First-principles data

| crystal | space group | measured | theory | cell volume per atom [Å³/atom] |
|---|---|---|---|---|
| TeO2 | P21/c | TeO2 (P41212): volume 14.66 Å³/atom (diffraction) | rev-vdW-DF2 | 15 |
| rosiaite (O$_{6}$PbSb$_{2}$) | - | volume 14.49 Å³/atom (diffraction) | r2SCAN+rVV10 | 15 |
| sodium indium iodide NaInI$_{4}$ | I-4, No. 82 | NaInI4 (P21/c): volume 42.34 Å³/atom (diffraction) | r2SCAN+rVV10 | 45 |
| FeGaTe2 | C2/m | - | r2SCAN+rVV10 | 28 |
| ruthenium iridium boride RuIrB$_{4}$ | Pmm2, No. 25 | - | r2SCAN | 9 |
| sodium tantalum niobium selenide NaTaNbSe$_{4}$ | P3m1, No. 156 | - | optB86b-vdW | 22 |
| vanadium cobalt boride VCoB$_{2}$ | Pnma, No. 62 | - | r2SCAN | 8 |
| Zr-Ga compound Zr$_{3}$Ga$_{2}$ | P4/mbm, No. 127 | volume 19.94 Å³/atom (diffraction) | r2SCAN | 20 |
| yttrium tantalum nitride YTaN$_{2}$ | P6$_{3}$/mmc, No. 194 | - | r2SCAN | 12 |
| Rb-Hg-Pb-Bi compound Rb$_{2}$Hg$_{3}$PbBi$_{4}$ | P4mm, No. 99 | - | r2SCAN | 36 |
| B$_{2}$C$_{6}$La | Cmmm, No. 65 | - | r2SCAN | 12 |
| thallium bismuth titanium oxide TlBiTi$_{2}$O$_{6}$ | I4mm, No. 107 | - | r2SCAN | 14 |
| rubidium copper tin telluride Rb$_{2}$Cu$_{2}$SnTe$_{4}$ | Fmm2, No. 42 | - | HSE06 | 32 |
| Heusler AuCuZn$_{2}$ | Fm-3m, No. 225 | volume 14.26 Å³/atom (diffraction) | r2SCAN | 14 |
| Sr-Mg-Pt compound Sr$_{2}$MgPt$_{2}$ | Immm, No. 71 | - | r2SCAN | 25 |
| GaAlCl6 | P312 | - | r2SCAN+rVV10 | 23 |
| K-Mg-Bi compound KMgBi | P4/nmm, No. 129 | - | HSE06 | 32 |
| Li2AgSn | F-43m | volume 17.58 Å³/atom (diffraction) | r2SCAN | 18 |
| ILuS | Pmmn, No. 59 | - | r2SCAN | 34 |
| CsRb(N3)2 | P4/mcc | - | r2SCAN | 20 |
| CuAuBr4 | P42/m | - | r2SCAN+rVV10 | 29 |
| thorium tin carbide ThSnC$_{3}$ | P-3m1, No. 164 | - | r2SCAN | 17 |
| Br$_{6}$NaO$_{2}$Os$_{2}$ | Immm, No. 71 | - | optB86b-vdW | 23 |
| sodium magnesium palladium hydride Na$_{2}$MgPdH$_{6}$ | Fm-3m, No. 225 | - | PBEsol | 10 |
| LaGaO3 | Imma | LaGaO3 (Pnma): volume 11.74 Å³/atom (diffraction) | r2SCAN | 12 |
| barium copper arsenide BaCu$_{2}$As$_{2}$ | I4/mmm, No. 139 | - | r2SCAN+rVV10 | 20 |
| rhombohedral I$_{3}$Sb | R-3, No. 148 | volume 42.20 Å³/atom (diffraction) | r2SCAN+D3 | 42 |
| Na2ZnSb4 | I-42d | - | PBE | 31 |
| NaSnF3 | P63mc | - | PBEsol | 18 |
| titanium hydride Ti$_{2}$H$_{5}$ | R-3m, No. 166 | - | r2SCAN | 6 |
| PtCu4Al2 | C2/m | - | r2SCAN | 13 |
| Ho-Cu-Ag-In compound HoCuAgIn | F-43m, No. 216 | - | r2SCAN | 19 |